Calculated properties

In2ScGaAl4O12 in P1 by PBEsol -> density 4.773 g cm⁻³, mean nearest-neighbor separation 1.831 Å, cell length a 6.227 Å, unit cell dimension b 6.481 Å, c 6.628 Å, mean separation ⟨d⟩ between gallium and its 6 closest neighbors 2.033 Å
Y2Sc2Ga3N7 in Imm2 by PBEsol -> density 5.966 g cm⁻³, mean nearest-neighbor separation 2.166 Å, cell length a 3.157 Å, unit cell dimension b 4.631 Å, c 21.89 Å, mean separation ⟨d⟩ between gallium and its 6 closest neighbors 2.207 Å
ZrGeSi4N8 in F-43m by PBEsol -> density 4.880 g cm⁻³, mean nearest-neighbor separation 1.899 Å, cell length a 8.085 Å, mean separation ⟨d⟩ between germanium and its 4 closest neighbors 1.917 Å, mean separation ⟨d⟩ between zirconium and its 4 closest neighbors 1.991 Å
Zn6Te2SSe3 in C2 by PBEsol -> density 5.380 g cm⁻³, mean nearest-neighbor separation 2.424 Å, cell length a 12.81 Å, unit cell dimension b 5.729 Å, c 8.120 Å, β (conventional cell) 108.4 deg
Si6GeC5 in Cm by PBEsol -> density 3.428 g cm⁻³, mean nearest-neighbor separation 1.832 Å, cell length a 5.650 Å, unit cell dimension b 9.764 Å, c 5.638 Å, β (conventional cell) 110.3 deg
Ge in Ia-3 by PBEsol -> density 5.750 g cm⁻³, mean nearest-neighbor separation 2.456 Å, cell length a 6.949 Å, mean separation ⟨d⟩ between germanium and its 4 closest neighbors 2.488 Å [lab value: density 5846 kg/m³, or 5.846 g/cm³ (δ, cubic, metastable, decompressed from high pressure), a = 6.932 Å]
In4Al2Se3S3 in Cm by PBE+D3(BJ) -> density 4.980 g cm⁻³, mean nearest-neighbor separation 2.549 Å, cell length a 11.27 Å, unit cell dimension b 3.894 Å, c 13.75 Å, β (conventional cell) 110.8 deg
Co4SiGe3 in Im-3m by PBEsol -> density 8.627 g cm⁻³, mean nearest-neighbor separation 2.469 Å, cell length a 5.703 Å, mean separation ⟨d⟩ between silicon and its 8 closest neighbors 2.469 Å, mean separation ⟨d⟩ between germanium and its 8 closest neighbors 2.469 Å
Cu3Au-type Ag3Au by LDA -> density 13.37 g cm⁻³, mean nearest-neighbor separation 2.838 Å, cell length a 4.013 Å, mean separation ⟨d⟩ between silver and its 12 closest neighbors 2.838 Å, mean separation ⟨d⟩ between gold and its 12 closest neighbors 2.838 Å
Cs3RbGa4S8 in C2 by r2SCAN -> density 3.426 g cm⁻³, mean nearest-neighbor separation 2.624 Å, cell length a 11.23 Å, unit cell dimension b 12.16 Å, c 7.479 Å, β (conventional cell) 104.6 deg
ZnCd4SSe2Te2 in Cm by PBE -> density 5.324 g cm⁻³, mean nearest-neighbor separation 2.606 Å, cell length a 14.51 Å, unit cell dimension b 4.393 Å, c 10.78 Å, β (conventional cell) 119.3 deg
SnGeSi2O8 in Pmmm by PBEsol -> density 5.535 g cm⁻³, mean nearest-neighbor separation 1.834 Å, cell length a 2.869 Å, unit cell dimension b 6.231 Å, c 6.300 Å, mean separation ⟨d⟩ between germanium and its 6 closest neighbors 1.887 Å